Sc3LaAs4S4 in #6 by hybrid DFT (HSE06) → calculated lowest direct band-gap energy E_dir 0.914 eV
reidite (zirconium orthosilicate) in #88, +1.5% biaxial strain in the (110) plane by rigid-ion Morse (force field) → elastic strain energy 6.626 meV/atom, mean in-plane stress (negative in compression) 6.923 GPa
Ti2ZnGa3 in Cmmm, -1% uniaxial strain along [100] by DFT (r2SCAN) → longest Ti bond length in the first coordination shell 2.914 Å, mean lateral strain ε_lat 0.277 %
tetrabromosilane in #15 by DFT (LDA) → calculated lowest direct band-gap energy E_dir 3.988 eV
GaYN2 in #164 by hybrid DFT (HSE06) → calculated bandgap energy 1.3 eV
Fe3V in #221 by DFT (LDA) → elastic-constant Debye temperature T_D 602.3 K
Sn2InAu4Ag in #25 by DFT (r2SCAN) (remark: doubtful: it relaxed to a cell whose proportions differ from the given one's by over 8%) → near-Fermi-level density of states (DOS, window half-width ≈ 0.2 eV) 0.373 states/eV per atom
Ba2GeS3 in #15 by SOGGA → strong-absorption edge at α = 10 × 10⁴ cm⁻¹ 2.682 eV, spectral reflectance at 589 nm 26.42 %, n at 589 nm 3.115, extinction coefficient at 589 nm 0.000, extinction coefficient at 193 nm 1.627
ZnAg4Sc5 in #123 by MACE-MPA-0 (machine-learned potential) → C44 48.21 GPa, isotropic Poisson ratio (VRH) 0.290, aggregate compressional wave velocity V_P 4.400 km/s, v_t (polycrystal) 2.393 km/s, elastic-constant Debye temperature T_D 292.3 K
Nb3Ta4 in #191 by hybrid DFT (HSE06) → near-Fermi-level density of states (DOS, window half-width ≈ 0.2 eV) 0.653 states/eV per atom, Hill-averaged shear modulus G_H 54.17 GPa, Hill-averaged Young's modulus 148.9 GPa, C11 269.1 GPa, C12 165.9 GPa, C13 145.2 GPa
C7H13Cl2N in P212121, at 2 GPa by PET-OMAD-S+D3(BJ) (machine-learned potential) → minimum optical phonon frequency ω_min at the Γ point (imaginary modes negative) 24.02 cm-1
B8 magnesium telluride, -1% uniaxial strain along [11-20] by hybrid DFT (HSE06) → atomic volume 26 Å3/atom; vs experimental value: unstrained MgTe (P63mc): volume = 32.42 Å³/atom (diffraction)